{"formula": "In4BNP4", "sg": "R3m", "xc": "DFT (r2SCAN)", "cell volume per atom [Å³/atom]": 21}
{"formula": "In4Sn4SbAs3", "sg": "P-43m", "xc": "PET-OMAD-S (machine-learned potential)", "cell volume per atom [Å³/atom]": 29}
{"formula": "Sr3ZrFeRuO9", "sg": "P3m1", "xc": "MACE-MPA-0 (machine-learned potential)", "cell volume per atom [Å³/atom]": 13}
{"formula": "Co7RuNi2", "sg": "P3m1", "xc": "DFT (PBEsol)", "cell volume per atom [Å³/atom]": 11}
{"formula": "CaZn", "sg": "Pnma", "xc": "DFT (r2SCAN)", "cell volume per atom [Å³/atom]": 26}
{"formula": "SiC", "sg": "P-4m2", "case": "+0.5% biaxial strain in the (001) plane", "xc": "MEAM (force field)", "cell volume per atom [Å³/atom]": 11, "observed": "unstrained SiC (24-layer polytype, R3m): volume = 10.37 Å³/atom (diffraction)"}
{"formula": "ZnIn2Se4", "sg": "R3m", "case": "+3% biaxial strain in the (0001) plane", "xc": "HSE06+D3", "cell volume per atom [Å³/atom]": 27, "observed": "unstrained ZnIn2Se4 (I-4): volume = 26.60 Å³/atom (diffraction)"}
{"formula": "RuCo2Ni", "sg": "Cm", "case": "+1.5% biaxial strain in the (010) plane", "xc": "DFT (PBEsol)", "cell volume per atom [Å³/atom]": 11}
{"formula": "Sc2Al3SiGe", "sg": "P-1", "case": "P-1 order with 0% unlike pairs", "xc": "DFT (r2SCAN)", "cell volume per atom [Å³/atom]": 17}
{"formula": "MgZn5S3Te3", "sg": "P3m1", "xc": "DFT (r2SCAN)", "cell volume per atom [Å³/atom]": 25}
{"formula": "Nb2WRe5", "sg": "Imm2", "xc": "MACE-MPA-0 (machine-learned potential)", "cell volume per atom [Å³/atom]": 16}
{"formula": "Te2SeSO8", "sg": "Cm", "case": "-0.5% uniaxial strain along [010]", "xc": "PET-OMat-S (machine-learned potential)", "cell volume per atom [Å³/atom]": 16}
{"formula": "NiCO5", "sg": "P1", "case": "spins parallel", "xc": "LDA+U", "cell volume per atom [Å³/atom]": 10}
{"formula": "MgCdGe", "sg": "F-43m", "case": "+0.75% uniaxial strain along [111]", "xc": "HISS", "remark": "doubtful: the result may have an error that comes from the set-up or the analysis", "cell volume per atom [Å³/atom]": 22}
{"formula": "cubic CoO", "sg": "Fm-3m", "xc": "DFT (PBEsol)", "remark": "not the ground state", "cell volume per atom [Å³/atom]": 9, "observed": "volume = 9.71 Å³/atom (diffraction)"}
{"formula": "C4H11NO2Te", "sg": "Pmn21", "xc": "HSE06+D3", "cell volume per atom [Å³/atom]": 9}
{"formula": "double perovskite NaLa2TaO6", "case": "-1.5% biaxial strain in the (001) plane", "xc": "DFT (r2SCAN)", "cell volume per atom [Å³/atom]": 14}
{"formula": "Ti2CoAl5", "sg": "P4/mmm", "case": "at 4.5 GPa", "xc": "EAM (force field)", "cell volume per atom [Å³/atom]": 15}
{"formula": "Fe2Pt", "sg": "P-3m1", "case": "at 10 GPa", "xc": "MEAM (force field)", "cell volume per atom [Å³/atom]": 12}
{"formula": "SrBaZr2O6", "sg": "P4/mmm", "xc": "DFT (PBEsol)", "cell volume per atom [Å³/atom]": 14}
{"formula": "RhPt8", "sg": "I4/mmm", "case": "+1.5% uniaxial strain along [001]", "xc": "MACE-MPA-0 (machine-learned potential)", "cell volume per atom [Å³/atom]": 16}
{"formula": "Zr2RuGe2", "sg": "P4/mbm", "case": "+0.5% uniaxial strain along [110]", "xc": "MACE-MPA-0 (machine-learned potential)", "remark": "doubtful: it relaxed to a cell whose proportions differ from the given one's by over 8%", "cell volume per atom [Å³/atom]": 18}
{"formula": "Bi", "sg": "Pnma", "xc": "DFT-LDA", "cell volume per atom [Å³/atom]": 33, "observed": "Bi (R-3m): volume = 35.07 Å³/atom (78 K, diffraction)"}
{"formula": "Ca2CdPSb", "sg": "Cmc21", "xc": "DFT (PBEsol)", "cell volume per atom [Å³/atom]": 26}
{"formula": "RuCuAl4", "sg": "C2/m", "xc": "DFT (r2SCAN)", "cell volume per atom [Å³/atom]": 14}
{"formula": "C28H22O2S4", "sg": "P21/c", "case": "at 1 GPa", "xc": "r2SCAN+rVV10", "cell volume per atom [Å³/atom]": 10, "observed": "C28H22O2S4 (P21/c) at ambient pressure: volume = 10.96 Å³/atom (173 K, diffraction)"}
{"formula": "Sc2V3Cu", "sg": "R-3m", "xc": "PET-OMat-S (machine-learned potential)", "cell volume per atom [Å³/atom]": 16}
{"formula": "InAl5P2As4", "sg": "P3m1", "case": "at 1.5 GPa", "xc": "hybrid DFT (HSE06)", "cell volume per atom [Å³/atom]": 22}
{"formula": "double perovskite LiLa2TaO6", "case": "at 3 GPa", "xc": "r2SCAN+D3(BJ)-ATM", "cell volume per atom [Å³/atom]": 12}
{"formula": "TiOF2", "sg": "C2/c", "xc": "DFT (PBEsol)", "cell volume per atom [Å³/atom]": 13}
{"formula": "Co6PtNi", "sg": "Pmm2", "xc": "MACE-MPA-0 (machine-learned potential)", "cell volume per atom [Å³/atom]": 12}
{"formula": "PdFeCoNi", "sg": "Pmmm", "case": "at 3 GPa", "xc": "MACE-MPA-0 (machine-learned potential)", "cell volume per atom [Å³/atom]": 12}